Computed values

When InGa₂B₂P₅ (#119) (biaxial ε_∥ = +1%, (001) plane) is calculated with PBEsol, the mean atomic volume is 17 Å³ per atom. When Ba2SrSn3O9 (P4/mmm) is calculated with PBE, the mean atomic volume is 14 Å³ per atom. When Sn₃Zn₂S₅ (#139) is calculated with LDA, the mean atomic volume is 21 Å³ per atom. We ran PBE on GeSiN₂O (#4) (biaxial ε_∥ = +0.75%, (100) plane) and found that its mean atomic volume is 13 Å³ per atom. When TlAu₃O₂ (#164) is calculated with MACE-MPA-0 (machine-learned potential) (remark: doubtful: it relaxed to a cell whose proportions differ from the given one's by over 8%), the mean atomic volume is 24 Å³ per atom. We ran MACE-MPA-0 (machine-learned potential) on Cs₂TiCl₃Br₃ (#160) (at 3 GPa) and found that its mean atomic volume is 29 Å³ per atom. When Pb₂ZrTiO₆ (#99) is calculated with SevenNet-l3i5+D3(BJ) (machine-learned potential), the mean atomic volume is 14 Å³ per atom. When μ-Nb₇Co₆ (biaxial ε_∥ = -0.75%, (0001) plane) is calculated with PET-OMat-S (machine-learned potential), the mean atomic volume is 14 Å³ per atom. When WMo₂VS₈ (#44) (biaxial ε_∥ = -3.6%, (010) plane) is calculated with rev-vdW-DF2, the mean atomic volume is 17 Å³ per atom. We ran PBE+D3 on In₂AlAs₂Sb (#44) (+1% [001] uniaxial strain) and found that its mean atomic volume is 29 Å³ per atom. When CsNbF₆ (#148) (-1% [0001] uniaxial strain) is calculated with MACE-MPA-0 (machine-learned potential) (remark: doubtful), the mean atomic volume is 21 Å³ per atom. Experiment gives unstrained CsNbF6 (R-3) a volume of 18.22 Å³/atom (diffraction). When ScAlN2 (R-3m) (+1% uniaxial strain along [11-20]) is calculated with AM05, the mean atomic volume is 10 Å³ per atom. We ran PBE on CrNbC₂ (#123) and found that its mean atomic volume is 10 Å³ per atom. We ran PET-OMAD-S (machine-learned potential) on ZrSn₂ (#70) and found that its mean atomic volume is 22 Å³ per atom. When SnSiGe2 (P3m1) (P3m1 order with 17% unlike pairs) is calculated with SevenNet-0 (machine-learned potential), the mean atomic volume is 26 Å³ per atom. When 2H-AlN (biaxial ε_∥ = +2%, (0001) plane) is calculated with PBE, the mean atomic volume is 11 Å³ per atom. In the lab, unstrained AlN (P63mc) shows a volume of 10.43 Å³/atom (diffraction). When Ge₃Si₇ (#160) is calculated with PET-MAD-S 1.6 (machine-learned potential), the mean atomic volume is 21 Å³ per atom. We ran LDA on ZnSO₄ (#216) and found that its mean atomic volume is 19 Å³ per atom. In the lab, ZnSO4 (Pnma) shows a volume of 11.55 Å³/atom (diffraction). When cubic perovskite PbZrO₃ (optimized from Pm-3m input geometry) is calculated with r2SCAN, the mean atomic volume is 14 Å³ per atom. Experimentally, PbZrO3 (Pbam) has a volume of 14.27 Å³/atom (100 K, diffraction). When InAlTe3 (P63/mmc) is calculated with PBE, the mean atomic volume is 32 Å³ per atom. When LiBiZrTiO₆ (#8) is calculated with r2SCAN, the mean atomic volume is 14 Å³ per atom. When Pb₃C₂Ge (#156) (at 1 GPa) is calculated with LDA, the mean atomic volume is 21 Å³ per atom. When In₂ScGaO₆ (#187) is calculated with MACE-MPA-0 (machine-learned potential), the mean atomic volume is 13 Å³ per atom. When TaVO5 (I4mm) is calculated with PET-OMat-S (machine-learned potential), the mean atomic volume is 18 Å³ per atom. When TaVO5 (Pnma) is measured, the volume is 16.19 Å³/atom (diffraction).